Crystal	Symmetry	lab value	Theory	Calculated direct band gap [eV]
Na3BiO4	P2/c	band gap = 2.61 eV (monoclinic, powder)	HSE06	2.72